## Mg3MnZn2O6 (P3m1), ordering with P3m1 symmetry, 0% of pairs unlike
SevenNet-0 (machine-learned potential) results
atomic volume: 12.6 Å³ per atom

## Mo3ReS5Se3 (Pm), under biaxial strain of +0.75% in the (001) plane
GFN1-xTB (tight binding) results
remark: doubtful: it relaxed to a cell whose proportions differ from the given one's by over 8%
atomic volume: 18.6 Å³ per atom

## HfTaC2 (R-3m), [1-100] axis strained uniaxially by +0.8%
DFT (PBE) results
atomic volume: 11.9 Å³ per atom

## PbLaSn2O6 (R32)
DFT (PBE) results
atomic volume: 14.7 Å³ per atom

## Rb3K3Ag2O2 (P-4m2)
MACE-MPA-0 (machine-learned potential) results
atomic volume: 32.9 Å³ per atom

## TiSiO4 (C2), external pressure of 4 GPa
vdW-DF-cx results
atomic volume: 13.9 Å³ per atom

## La2FeAlO6 (Fm-3m)
MACE-MPA-0 (machine-learned potential) results
atomic volume: 11.6 Å³ per atom

## Sr2CuTeO6 (I4/m), +0.8% biaxial strain in the (001) plane
DFT (PBEsol) results
atomic volume: 12.6 Å³ per atom
expt.: unstrained Sr2CuTeO6 (I4/m): volume = 12.49 Å³/atom (diffraction)

## Au2Ag3Cu3 (P4mm)
EAM (force field) results
atomic volume: 15.2 Å³ per atom

## TiSiC2 (P63mc), under biaxial strain of +1.5% in the (0001) plane
PET-MAD-S 1.6 (machine-learned potential) results
atomic volume: 12.0 Å³ per atom

## CaCdAsI (Pmm2), external pressure of 1 GPa
r2SCAN meta-GGA results
atomic volume: 37.0 Å³ per atom

## rock-salt RbI (Fm-3m)
r2SCAN meta-GGA results
atomic volume: 50.7 Å³ per atom
expt.: volume = 49.21 Å³/atom (diffraction)

## rock-salt TaC
PET-OMAD-S (machine-learned potential) results
atomic volume: 10.9 Å³ per atom
expt.: volume = 11.04 Å³/atom (diffraction)

## ZrNb3Si4 (Pm)
PET-MAD-S 1.6 (machine-learned potential) results
atomic volume: 15.8 Å³ per atom

## W3Re (P2/m)
DFT (PBE) results
atomic volume: 15.8 Å³ per atom

## infinite-layer CaCuO2, under biaxial strain of +1.2% in the (001) plane
DFT-LDA results
atomic volume: 11.3 Å³ per atom